First-principles data

With LDA, we obtain for a thin (10-10)-oriented layer of GaAl5N6 (~9 Å slab cut parallel to {11-20} of the hexagonal parent structure, with In occupying the outermost Al sites) a calculated band gap Eg of 1.21 eV.
With LDA, we obtain for a (001) slab of Na4OBr2 in I4/mmm (7.3 Å thick) an ionization potential of 4.54 eV.
With r2SCAN+D3(BJ), we obtain for the (10-11) surface of α-Al2O3 in R-3c (6.0 Å film) a γ_surf of 1.69 J/m². As measured, Al2O3 (R-3c) has a mean surface energy of 1 J/m² (from equilibrium with liquid nickel, sessile drop).
Calculations on a (010) slab of Ba2SrSi6 in C2/m (6.0 Å thick) with LDA yield an electron work function of 3.26 eV.
Calculations on W3Fe3Ge2 in Pmmm with PBE yield a DOS within ~0.4 eV of EF of 0.804 states/eV per atom, a spin polarization near EF of -29.36 % and a largest on-site spin moment of 2.247 Bohr magnetons.
Calculations on the Ge(As) defect in chalcopyrite MgSiAs2 (sublattice concentration 1/16) with r2SCAN yield a cell length a of 5.922 Å, a length of lattice vector c of 10.71 Å, an average of the 4 shortest interatomic distances from the doping site of 2.531 Å and a ΔV/V (per-atom volumes) of 0.467 %.
Calculations on Cd substituting for Ag in ReAg2Cl6 in R-3 (12.5% Cd) with HSEsol yield a net spin magnetisation per cell of 11 Bohr magnetons and a largest on-site spin moment of 2.437 Bohr magnetons.
With PBE+D3(BJ), we obtain for a (001) film of SrH2 (about 14 Å thick, with Br for the outermost H) an ionization potential of 5.91 eV.
With PBE, we obtain for a sheet of HfZrSe2Te2 an electron work function of 4.88 eV.
With PET-OMAD-S (machine-learned potential), we obtain for Al5InP6 in P31m a GH of 38.56 GPa, a Hill-averaged Young's modulus of 99.46 GPa, a highest Γ-point phonon frequency of the simulation cell of 441.1 cm⁻¹ and an excess enthalpy over a mechanical mixture of P63mc InP and P63mc AlP of 1.918 meV/atom.
With PBEsol, we obtain for the (001) surface of GeSiO4 in P21 (7.0 Å film) a γ_surf of 1.63 J/m².
Calculations on the Cl(O) defect (next to 1 Nb and 1 Ti) in Ba2TiNbO6 in P4/mmm (16.7% Cl doping) with RPBE yield a DOS within ~0.4 eV of EF of 0.340 states/eV per atom.
Calculations on ordered PtS0.5SeTe0.5 in Cm with PBEsol yield a cell length a of 11.84 Å, a unit-cell edge length b of 3.780 Å, a length of lattice vector c of 6.544 Å, a crystallographic density Dx of 9.518 g/cc, an average nearest-neighbor distance of 2.491 Å and a lattice parameter β (conventional cell) of 122.6 degrees.
Calculations on an ultrathin sheet of BiSb3Te6 with PBEsol yield a cell length a of 4.260 Å, a unit-cell edge length b of 7.384 Å and a height difference Δz between the highest and lowest atoms of 7.415 Å.
Calculations on the Ge(Sb) defect in CsHgSb in P63/mmc (sublattice concentration 1/8) with PBEsol yield a cell length a of 4.813 Å, a length of lattice vector c of 11.59 Å, an average of the 3 shortest interatomic distances from the doping site of 2.620 Å and a ΔV/V (per-atom volumes) of -1.179 %.
Calculations on the Sn(Al) defect (next to 6 Al and 8 Ru) in Ru2Cu3Al5 in P4/mmm (sublattice concentration 1/20) with PBE (remark: doubtful) yield a DOS within ~0.4 eV of EF of 0.305 states/eV per atom.
Calculations on a (100) slab of ordered Ge0.5SiSn0.5C in I-4m2 (3.5 Å thick) with r2SCAN yield an ionization potential of 4.08 eV.
Calculations on a (110) slab of TiNbGe4 in F222 (4.4 Å thick) with PBEsol yield a DOS within ~0.2 eV of EF of 0.519 states/eV per atom.
With PBEsol, we obtain for a (010) slab of ordered NiGe0.5Si0.5 in Pmc21 (16.9 Å thick) an electron work function of 4.47 eV.
With AM05, we obtain for ordered W0.8Mo0.2N in P-6m2 a DOS within ~0.4 eV of EF of 0.532 states/eV per atom.
With PBE, we obtain for Al substituting for Si (next to 4 Si) in Si3C in P-4m2 (8.33% Al) a DOS within ~0.4 eV of EF of 0.205 states/eV per atom.
Calculations on a (100) slab of PdNi5 in C2/m (18.6 Å thick) with PBE yield a total magnetic moment per atom of 0.63 μB per atom.
Calculations on TaRu in R-3m with MACE-MPA-0 (machine-learned potential) yield an average volume per atom of 16.2 Å³/atom. In the lab, TaRu (P4/mmm) shows a volume of 15.37 Å³/atom (diffraction).
Calculations on a (11-20) slab of R8 Sn in R-3 (12.7 Å film with H-terminated surfaces) with RPBE+D3 yield an ionization potential of 4.13 eV.
Calculations on K2NaAlAs2 in Ibam with PBE yield a GH of 14.42 GPa, a Hill-averaged Young's modulus of 35.42 GPa, a Voigt-Reuss-Hill Poisson ratio ν_VRH of 0.228, a longitudinal wave speed cL in a polycrystal of 3.857 km/s, an aggregate shear-wave velocity VS of 2.289 km/s and a Debye temperature (elastic) of 248.6 K.
Calculations on As substituting for Se in Janus SnSSe in P3m1 (16.7% As) with rev-vdW-DF2 (remark: doubtful: the moment doesn't fit the electron count, so bands are partly filled on this k-mesh) yield a net spin magnetisation per cell of 0.743 Bohr magnetons and a largest on-site spin moment of 0.128 Bohr magnetons.
Calculations on a (001) slab of ZrAs2 in Pnma (9.0 Å thick) with PBE (remark: doubtful) yield a DOS within ~0.2 eV of EF of 0.098 states/eV per atom.
With r2SCAN, we obtain for the neutral Cu(i) defect in Si13C3 in Pm (periodic cell with 32 atoms) a DOS within ~0.4 eV of EF of 0.119 states/eV per atom.
With PBE, we obtain for a (11-20) slab of In3P2As in P3m1 (6.4 Å thick) an ionization potential of 5.12 eV.
Calculations on a (11-20) slab of akimotoite (MgSiO3) (4.7 Å thick) with PBE+D3 yield a calculated smallest valence-to-conduction band gap at the same k-point of 3.943 eV. As measured, bulk MgSiO3 (enstatite, Pbca) has a band gap of 8.8 eV (300 K, normal-incidence specular reflectance).
With MACE-MPA-0 (machine-learned potential), we obtain for Suzuki phase Na6MnCl8 a formation energy per atom of -1.79 eV/atom.
Calculations on ordered WS1.5Te0.5 in Pmn21 with PBE0@PBE yield a calculated band gap Eg of 1.78 eV.